[LAK] karrooite (magnesium dititanate) (Cmcm): volume = 11.5 Å³ per atom [experiment: volume 11.37 Å³/atom (diffraction)]